Calculated properties

DFT (PBEsol) run on thallium indium bismuth sulfide TlInBi2S4 (R-3m, no. 166), 2 + 2 superlattice finished: calculated band gap = 0.00 eV
r2SCAN meta-GGA run on ScBiO4 (C2/c) finished: formation energy = -2.10 eV/atom
HSE06 hybrid DFT run on sodium silver chloride NaAg2Cl3 (I4/mmm, no. 139) (remark: without LO-TO splitting) finished: highest zone-center phonon frequency = 170 cm-1
MACE-MPA-0 (machine-learned potential) run on intermetallic LaCuAl2Ga (I4mm, no. 107), +1.5% biaxial strain in the (001) plane finished: energy relative to the unstrained cell = 3.211 meV/atom, mean in-plane stress, positive in tension = 1.717 GPa
r2SCAN meta-GGA run on MnRuZn4 (P4/mmm) (remark: doubtful: it relaxed to a cell whose proportions differ from the given one's by over 8%) finished: transverse speed of sound in a polycrystal = 2.314 km/s, elastic Debye temperature = 320.5 K
HSE06+D3(BJ) run on In3AsS2Se4 (Cm, no. 8) (remark: without LO-TO splitting) finished: highest zone-center phonon frequency = 272 cm-1
DFT (PBEsol) run on ordered GaAs0.4Sb0.6 (R-3m, no. 166) finished: lowest optical phonon at the zone centre (negative if imaginary) = 41.25 cm⁻¹
r2SCAN meta-GGA run on Ba2ZrGeO6 (Fm-3m, no. 225) (remark: without LO-TO splitting) finished: highest zone-center phonon frequency = 753 cm-1
G0W0+BSE run on 4H-silicon carbide (P63mc, no. 186), at 5 GPa finished: refractive index at 589 nm with excitons = 2.590; vs experiment: SiC (4H, P63mc) at ambient pressure: refractive index = 2.7
HSE06 hybrid DFT run on KAsO3 (R-3) finished: calculated band gap = 5.14 eV
r2SCAN meta-GGA run on NbSiAs (P4/nmm, no. 129) finished: volume = 16.2 Å³/atom; vs experiment: volume = 16.04 Å³/atom (diffraction)
HISS run on intermetallic Ba2Au (I4/mmm, no. 139) (remark: without LO-TO splitting) finished: highest zone-center phonon frequency = 98 cm-1